According to HSE06 hybrid DFT, α-GeSe has a calculated least direct gap of 1.37 eV. Measurements on GeSe (Pnma) find a smallest direct gap of 1.15 eV (single crystal, room-temperature absorption).